gamma′-Fe4N (Pm-3m) was studied in r²SCAN, from the Fermi surface, where its mean plasma energy ħω_p equals 3.24 eV. Within optB86b-vdW, TlIn3Br4 (#59) is found to have a ρ of 5.60 g/cc and an energy relative to competing phases of 5 meV per atom. LiZn2BO4 (#7) was studied in DFT-r2SCAN, where its hole effective mass in the heaviest direction equals 7.21 m₀, its separation ΔE between the top valence band and the next lower band at the hole band edge equals 0.10 eV, its minimum energy separation to the next conduction band for states near the CBM equals 2.64 eV, its minimum splitting between the top two valence bands near the VBM equals 0.10 eV, its energy separation between the CBM and the opposite-spin conduction band edge equals 0.00 eV and its depth of the highest opposite-spin valence state below the valence band maximum equals 0.00 eV. caesium aluminate (#227) was studied in r²SCAN, of the electrons alone, at long wavelengths, where its n equals 1.754 and its optical birefringence equals 0.000. Na2Pb2O3 (#12) was studied in DFT-r2SCAN, where its electron effective mass m* equals 0.62 m₀. Within phonons alone in r²SCAN, at 300 K, CaNi2SiP (#107) is found to have an electronic mean free path ℓ at T = 300 K calculated with r²SCAN of 5.6 nm. Within DFT-r2SCAN, Nb2O3BrCl3 (Pna21) (no spin) is found to have an average volume per atom of 24 Å³/atom. Within r²SCAN+rVV10, KI3Cl2 (#5) is found to have a static εr of 8. mercury hydroxyfluoride (#19) was studied in DFT-HSE06, where its calculated smallest valence-to-conduction band separation at the same k-point equals 3.08 eV. YScBr6 (#146) was studied in the Bethe-Salpeter equation (on r²SCAN's bands), where its Bethe-Salpeter binding energy Eb of the first singlet exciton equals 1.375 eV, its first bright exciton energy above S1 equals 0.000 meV, its total oscillator strength of the lowest bright exciton equals 0.11 per nm³ and its ΔEST equals 140.0 meV. Hf2TiCS2 (#160) was studied in DFT-r2SCAN, where its formation enthalpy equals -1.5 eV atom⁻¹. Within DFT-HSE06, Sn5SiO4(PO4)2 (#4) is found to have a calculated VBM–CBM gap of 4.0 eV. Within DFT-r2SCAN, Li5(O2)F3 (#160) is found to have a magnetic moment of 0.0 Bohr magnetons per atom. GaAlAs2 (P3m1) was studied in DFT-r2SCAN, where its high-frequency dielectric constant equals 9.69. Within DFT-r2SCAN, CeRhPN (#129) is found to have a phonon-limited electrical resistivity at 300 K in the lowest-resistivity direction of 31.84 μΩ cm, a ratio of the largest to the smallest principal resistivity of 19.84, a ρph(77 K) from Ziman's formula with r2SCAN of 5.61 μΩ cm, a phonon-limited temperature coefficient of resistivity α (r2SCAN, 300 K) of 0.391 % per K, a r2SCAN Drude scattering time τ at 300 K of 17.1 fs and a Drude plasma frequency calculated with r2SCAN of 2.48 eV. Sc6IrTe2 (#189) was studied in DFT-r2SCAN, where its current spin polarization P (majority minus minority) equals 25 %, its minimum plasma frequency over all directions equals 1.35 eV, its ħω_p (largest principal component) equals 2.51 eV, its resistivity × mean free path (ρλ) equals 29.4 10⁻¹⁶ Ω m², its resistivity times electron mean free path along the axis where the product is smallest equals 16.2 10⁻¹⁶ Ω m² and its worst-axis ρλ product equals 50.0 10⁻¹⁶ Ω m². NaZn3GaO5 (#1) was studied in DFT-r2SCAN, where its electron effective mass m* equals 0.27 m₀. As measured, ZnIn2Se4 (I-4) has a band gap of 1.82 eV. Within DFT-HSE06, zinc indium selenide (#38) is found to have a calculated VBM–CBM gap of 1.0 eV. Na4BaAs2 (R-3m) was studied in r²SCAN+rVV10 with independent particles and r²SCAN+rVV10's gap, where its high-frequency dielectric constant ε∞ in the independent-particle approximation equals 7.98 and its polarization anisotropy of the absorption onset equals 0.04 eV. NaHgSb (#194) was studied in HSE06, intrinsic part, bands filled at 300 K, where its spin Hall conductivity (HSE06) equals 308 ħ/e S/cm and its HSE06 spin Hall conductivity with spin polarization parallel to the spin current equals 424 ħ/e S/cm. Mg2Ga2Se4S (#164) was studied in rev-vdW-DF2, where its formation enthalpy equals -0.9 eV atom⁻¹. Within r²SCAN+rVV10, averaged at 300 K, Bi2ICl (#12) is found to have an average effective mass of holes of 0.41 m₀. K2LiBF6 (#225) was studied in DFT-r2SCAN, where its magnetic moment equals 0.0 Bohr magnetons per atom. Within DFT-r2SCAN, Li2OsP2 (P4/mbm) is found to have a formation enthalpy of -0.6 eV atom⁻¹.